{"compound": "B2 LuZn", "space_group": "Pm-3m", "method": "r2SCAN", "volume [Å³/atom]": 21, "experiment": "volume 21.27 Å³/atom (diffraction)"}
{"compound": "TiSn3Se8", "system": "two-dimensional (2D) nanosheet, uniaxially strained in-plane by +0.75%, normal to a shortest lattice vector", "method": "HSE06", "transverse strain in the plane [%]": -0.153}